Simulation summary

crystal  space group  system  method  remark  energy of formation [eV/atom]  measured
tetragonal Ta2Mo5  I4/mmm, No. 139  -  DFT-r2SCAN  -  -0.15  -
Nb2WSiGe5  C2  -  DFT-PBEsol  -  -0.33  -
Hf2AlN MAX phase  -  -  OFR2  doubtful: it includes the strain energy of another functional's geometry  -1.22  -
rhombohedral BaCa2Mg2In2  R-3m, No. 166  -  DFT-PBEsol  -  -0.31  -
Sc2ZnAl3  Pmm2  -  SevenNet-0 (machine-learned potential)  -  -0.46  -
orthorhombic ordered Mg0.4Hg0.6Te0.6S0.2Se0.2  C2221, No. 20  -  DFT-PBEsol  -  -0.47  -
orthorhombic TaNb2W5  Cmcm, No. 63  -  DFT-r2SCAN  -  -0.07  -
trigonal RhAuSn2  P-3m1, No. 164  -  r2SCAN+rVV10  doubtful: it includes the strain energy of another functional's geometry  -0.37  -
tetragonal YRuSb2  P4/nmm, No. 129  -  r2SCAN+SOC  -  -0.73  -
monoclinic PdNb2S4Se2  C2/m, No. 12  nanosheet, 1L  r2SCAN+D3(BJ)  -  -0.88  -
monoclinic Y2VO5  C2/c, No. 15  -  r2SCAN+rVV10  doubtful: it includes the strain energy of another functional's geometry  -3.47  -
Al2SiO5  Cmcm  -  DFT-PBEsol  -  -2.93  Al2SiO5 (sillimanite, Pnma): formation enthalpy = -619.8 kcal/mol, or -3.36 eV/atom (298 K)
orthorhombic ordered Ir2Si0.5Ge0.5  Pmn21, No. 31  -  DFT-PBEsol  -  -0.30  -
orthorhombic Co5NiGa6  Cmmm, No. 65  -  DFT-r2SCAN  doubtful: it includes the strain energy of another functional's geometry  -0.24  -
hexagonal MnFe5  P6/mmm, No. 191  -  RPA@PBEsol  doubtful: it includes the strain energy of another functional's geometry  0.34  -
hexagonal Ti3Ir2NiSi3  P-62m, No. 189  -  DFT-HSE06  -  -0.87  -
rhombohedral Hf2Ta2V3C7  R-3m, No. 166  -  r2SCAN+SOC  doubtful: it includes the strain energy of another functional's geometry  -0.73  -
monoclinic Zr2TaSnSe8  Pm, No. 6  -  HSE06+D3(BJ)  doubtful: it includes the strain energy of another functional's geometry  -1.05  -
Ag2HgGeSeTe3  Cm  -  DFT-PBEsol  -  -0.08  -
monoclinic Ta2NbMo8  C2/m, No. 12  -  r2SCAN+SOC  doubtful: it includes the strain energy of another functional's geometry  -0.11  -
orthorhombic HgSe  Pmn21, No. 31  -  PET-OMat-S (machine-learned potential)  -  -0.11  HgSe (F-43m): formation enthalpy = -46 kJ/mol (298 K, thermochemical tables)
tetragonal Ca2Cu4Ga3Si  P-4m2, No. 115  -  r2SCAN+SOC  -  -0.33  -
ZrTi2V2N5  I4/mmm  -  DFT-HSE06  doubtful: it includes the strain energy of another functional's geometry  -1.45  -
La6Hf2Sc  Immm  -  PET-OMat-S (machine-learned potential)  -  0.17  -